[HSE06] CaCuBi [P-62m], (10-10) surface, 6.2 Å film (remark: doubtful): calculated Eg (direct) = 0.296 eV
[HSE06] YSbS3(010) slab [P21/m, monoclinic], t_film = 8.1 Å: calculated Eg (direct) = 2.408 eV
[HSE06] SnTaO3(100) slab [C2, monoclinic], t_film = 10.3 Å: calculated Eg (direct) = 1.393 eV
[HSE06] FeSeS(001) slab [P213, cubic], t_film = 13.8 Å: calculated Eg (direct) = 2.569 eV
[GW (G₀W₀@r²SCAN)] BaZrN2(100) slab [P4/nmm, tetragonal], t_film = 4.1 Å: calculated Eg (direct) = 2.882 eV [experiment: bulk BaZrN2 (P4/nmm): smallest direct gap 1.99 eV (298 K, diffuse reflectance)]
[HSE06] Zn2ZrF8 [C2/m], (001) surface, 8.5 Å film: calculated Eg (direct) = 7.241 eV
[HSE06] RbCl2F [Cm, monoclinic]: calculated Eg (direct) = 4.573 eV
[PBEsol] ordered In0.5Al0.5Se(11-20) slab [R3m, rhombohedral], t_film = 9.3 Å: calculated Eg (direct) = 0.769 eV
[HSE03] BiSbTe3 [R3m, rhombohedral], nanosheet, 2L: calculated Eg (direct) = 0.750 eV
[HISS] Ga2SiS(110) slab [I-42d, tetragonal], t_film = 5.9 Å: calculated Eg (direct) = 0.991 eV
[GW (G₀W₀@r²SCAN)] Na3Ba3PBi2(10-10) slab [P-62m, hexagonal], t_film = 7.2 Å: calculated Eg (direct) = 1.023 eV
[PBEsol] Sr8N4O [F-43m]: calculated Eg (direct) = 0.517 eV
[HSE06@PBE] Na4HgP2 [R-3m], (11-20) surface, 9.9 Å film: calculated Eg (direct) = 1.525 eV
[MS-PBEl] Ba2SrCl6(110) slab [Immm, orthorhombic], t_film = 8.2 Å: calculated Eg (direct) = 6.079 eV
[HISS+SOC] W2MoSiC4(11-20) slab [P3m1, trigonal], t_film = 4.7 Å: calculated Eg (direct) = 0.523 eV
[HSE06] Sn2PtSe6 [C2/m, monoclinic], nanosheet, 2L: calculated Eg (direct) = 1.598 eV
[PBEsol] BaScAuS3(010) slab [P21/m, monoclinic], t_film = 5.9 Å: calculated Eg (direct) = 1.123 eV
[HSE06] ordered Sc0.2In0.8N, (100)-oriented film, approximately 7 Å thick, {310} in cubic notation, with gallium replacing the outermost indium: calculated Eg (direct) = 1.431 eV
[HSE06] CsNa2F3 [Immm, orthorhombic]: calculated Eg (direct) = 7.697 eV
[HSE06] Na5H4F [C2/m, monoclinic]: calculated Eg (direct) = 5.606 eV
[PBEsol] PbSbO2I [Cmcm, orthorhombic]: calculated Eg (direct) = 1.952 eV [experiment: PbSbO2I (alloy, I4/mmm): band gap 2.48 eV (UV/Vis diffuse reflectance)]
[GW (G₀W₀@PBE)] ordered GeSe0.5Te0.5 [Cm, monoclinic]: calculated Eg (direct) = 0.768 eV
[PBEsol] Ag2CdGeSe2Te2 [Fmm2], (110) surface, 15.3 Å film: calculated Eg (direct) = 0.833 eV
[PBEsol+D3] MgZn2N2(10-11) slab [P-3m1, trigonal], t_film = 5.1 Å: calculated Eg (direct) = 0.397 eV
[r2SCAN] LuCuO3(100) slab [Pnma, orthorhombic], t_film = 12.2 Å: calculated Eg (direct) = 0.447 eV
[HSE06] RbAgI2 [I-4m2], (100) surface, 4.5 Å film: calculated Eg (direct) = 3.534 eV
[HSEsol+SOC] LaBiO2Se [P21/m], (010) surface, 6.1 Å film: calculated Eg (direct) = 2.647 eV
[r2SCAN] YTaN2O [Pmc21]: calculated Eg (direct) = 2.058 eV [experiment: YTaN2O (alloy, Pnma): band gap 2.1 eV (diffuse reflectance)]
[HSE06] alpha-Ga2O3(11-20) slab, t_film = 10.0 Å: calculated Eg (direct) = 3.320 eV [experiment: bulk Ga2O3 (corundum, R-3c): smallest direct gap 5.32 eV]
[HISS] ZrS2(001) slab [Fd-3m, cubic], t_film = 5.1 Å: calculated Eg (direct) = 2.751 eV
[HISS] SrCuSF(100) slab [P4/nmm, tetragonal], t_film = 13.6 Å: calculated Eg (direct) = 3.091 eV [experiment: bulk SrCuSF (P4/nmm): band gap 3.1 eV]
[r²SCAN+SOC] BiInS3 [Pnma, orthorhombic]: calculated Eg (direct) = 1.692 eV [experiment: BiInS3 (Pnma): band gap 1.3 eV (film, 500 nm, optical absorption)]